Compound & Space group & Case & Theory & Remark & Result & lab value \\
\hline
ZrRuRhGa & F-43m, #216 & (110) surface, 8.8 Å slab & r2SCAN meta-GGA & - & γ$_{surf}$ 2.10 J m-2 & - \\
ordered Ga$_{0.625}$Al$_{0.375}$Se$_{0.5}$S$_{0.5}$ & P3m1, #156 & $\mathrm{Te_{S}}$ (site 1 of 4), 1 out of 12 & rVV10 & - & computed widest DOS gap near the Fermi level E$_F$ 0.542 eV; computed energy of the lowest unoccupied state relative to the highest occupied state 0.542 eV & - \\
BiNO4 & Aem2 & - & rVV10 & - & formation energy per atom -0.79 eV atom⁻¹ & - \\
ferroelectric LiNbO$_3$ & - & - & PBEsol0 & - & computed widest DOS gap near the Fermi level E$_F$ 5.754 eV; computed energy of the lowest unoccupied state relative to the highest occupied state 5.754 eV & optical gap 3.68 eV (direct, stoichiometric composition) \\
MnCo$_3$Se$_4$ & P-43m, #215 & $\mathrm{Fe_{Mn}}$, 1 out of 4 & r2SCAN meta-GGA & doubtful & DOS within ~0.4 eV of E$_F$ 0.584 states/eV per atom; spin polarisation of the electronic states near the Fermi level 14.91 %; total magnetic moment per cell 5.3 Bohr magnetons; maximum site-projected spin moment 2.734 Bohr magnetons & - \\
YB$_6$ & Pm-3m, #221 & (110) surface, 14.4 Å slab & r2SCAN+SOC & - & work function φ 5.19 eV & YB6 (Pm-3m): work function 2.2 eV (apparent (Richardson) work function, thermionic emission) \\
Al$_2$Si$_2$S$_3$O$_3$ & P1, #1 & - & SevenNet-l3i5 (machine-learned potential) & - & incompressibility 68 GPa & - \\
Au5Sn & R32 & - & HSE06 hybrid DFT & - & DOS within ~0.4 eV of E$_F$ 0.238 states/eV per atom & - \\
Ti$_8$Nb$_2$CrSb$_5$ & C2, #5 & $\mathrm{Sn_{Sb}}$ (next to 2 Nb and 8 Ti), 1 out of 10 & r2SCAN meta-GGA & - & DOS within ~0.4 eV of E$_F$ 0.827 states/eV per atom & - \\
Ca6SO2Cl6 & P-31m & - & HISS & - & hole conductivity effective mass (directional harmonic mean) 1.772 m₀ & - \\
MgCdHg3S5 & R3m & (11-20) surface, 8.3 Å film & HSE06 hybrid DFT & - & average nearest-neighbor distance 2.457 Å; slab thickness between the outermost nuclei 6.732 Å; minimum distance between any two atoms 2.384 Å & - \\
Sr$_2$In$_4$O$_7$N & P1, #1 & dopants close together & DFT (PBEsol) & - & total magnetic moment per cell 2 Bohr magnetons; maximum site-projected spin moment 0.733 Bohr magnetons; pair interaction energy (negative = attractive) -0.198 eV & - \\
La$_2$Cu$_3$Al & P6$_3$/mmc, #194 & (10-10) surface, 4.8 Å slab & vdW-DF2 & - & computed bandgap 0.00 eV & - \\
AlTiSiN & P6$_3$mc, #186 & - & MACE-MPA-0 (machine-learned potential) & doubtful: it relaxed to a cell whose proportions differ from the given one's by over 8% & lowest ω$_{opt}$(Γ) (< 0 if imaginary) 27.36 cm-1 & - \\
BeCN$_2$ & I-4m2, #119 & $\mathrm{B_{C}}$, 1 out of 9 & r2SCAN meta-GGA & - & computed widest DOS gap near the Fermi level E$_F$ 4.005 eV; computed energy of the lowest unoccupied state relative to the highest occupied state 0.000 eV & - \\
Ag$_2$HgGeTe$_4$ & I-4, #82 & neutral $\mathrm{V_{Hg}}$, 32 atoms/cell & GAM & - & computed energy of the lowest unoccupied state relative to the highest occupied state 0.000 eV & - \\
LuPO$_4$ & I4$_1$/a, #88 & neutral $\mathrm{V_{O}}$, 24 atoms/cell & DFT (PBEsol) & - & computed widest DOS gap near the Fermi level E$_F$ 4.028 eV; computed energy of the lowest unoccupied state relative to the highest occupied state 4.028 eV & undoped LuPO4 (I41/amd): optical gap 8.6 eV (host exciton creation energy) \\
CaMnRuSi$_2$ & I-4m2, #119 & $\mathrm{Al_{Si}}$, 1 out of 10 & PBEsol+DMFT & - & long-time d-shell moment in the paramagnet (maximum over sites) 2.742 Bohr magnetons; largest instantaneous d-electron local moment 3.079 Bohr magnetons & - \\
Ti$_2$WCo$_3$Ge$_3$ & Amm2, #38 & (010) surface, 5.2 Å slab & DFT (PBEsol) & - & DOS within ~0.2 eV of E$_F$ 1.093 states/eV per atom; spin polarisation of the electronic states near the Fermi level -25.08 %; maximum site-projected spin moment 0.721 Bohr magnetons & - \\
TiAuAl2 & P4/mmm & Zr substituting for Ti, 8.33% Zr & DFT (PBEsol) & - & DOS within ~0.4 eV of E$_F$ 0.475 states/eV per atom & - \\
MnPt$_5$P & P4/mmm, #123 & $\mathrm{Ag_{Pt}}$ (11-fold site), 1 out of 20 & r2SCAN meta-GGA & - & DOS within ~0.4 eV of E$_F$ 0.357 states/eV per atom; spin polarisation of the electronic states near the Fermi level 22.50 %; maximum site-projected spin moment 4.304 Bohr magnetons & - \\
Fr$_2$TlRhF$_6$ & Fm-3m, #225 & (110) surface, 6.5 Å slab & HSE06 hybrid DFT & - & ionization energy 5.94 eV & - \\
Ir$_2$Rh & - & (001)-oriented film, roughly 11 angstroms thick & HSEsol & - & computed bandgap 0.00 eV & - \\
Ag$_3$Te & P6$_3$/mmc, #194 & - & DFT (PBEsol) & - & formation energy per atom 0.04 eV atom⁻¹ & - \\
Ca$_2$Pd$_6$Si & R-3m, #166 & $\mathrm{Ge_{Si}}$, 1 out of 4 & HSE06 hybrid DFT & - & DOS within ~0.4 eV of E$_F$ 0.199 states/eV per atom & - \\
In$_3$BiTe$_4$ & I4/mmm, #139 & (100) surface, 6.2 Å slab & DFT-LDA & doubtful & DOS within ~0.2 eV of E$_F$ 0.414 states/eV per atom & - \\
InGa4P2As3 & I-4m2 & (100) surface, 4.0 Å film & r2SCAN meta-GGA & - & γ$_{surf}$ 0.59 J m-2 & - \\
Sc4PtCu2Al & R-3m & (11-20) surface, 11.5 Å film & DFT-LDA & doubtful: it includes the strain energy of another functional's geometry & γ$_{surf}$ 1.67 J m-2 & - \\
CaMg$_2$La & Fm-3m, #225 & - & HSEsol & - & DOS within ~0.4 eV of E$_F$ 0.696 states/eV per atom & - \\
Ba$_3$Y$_4$O$_9$ & R3, #146 & $\mathrm{La_{Y}}$ (site 2 of 4), 1 out of 8 & GW (G0W0@r2SCAN) & - & computed widest DOS gap near the Fermi level E$_F$ 4.704 eV; computed energy of the lowest unoccupied state relative to the highest occupied state 4.704 eV & undoped Ba3Y4O9 (R3): band gap 5.59 eV (powder, diffuse reflectance) \\
Hf4TaSe10 & P-3m1 & - & r2SCAN meta-GGA & - & DOS within ~0.4 eV of E$_F$ 0.185 states/eV per atom & - \\
Pt$_2$Zn$_3$Ge$_2$ & P6$_3$/mmc, #194 & $\mathrm{Al_{Zn}}$ (9-fold site), 1 out of 18 & r2SCAN+SOC & - & substitution energy -0.59 eV & - \\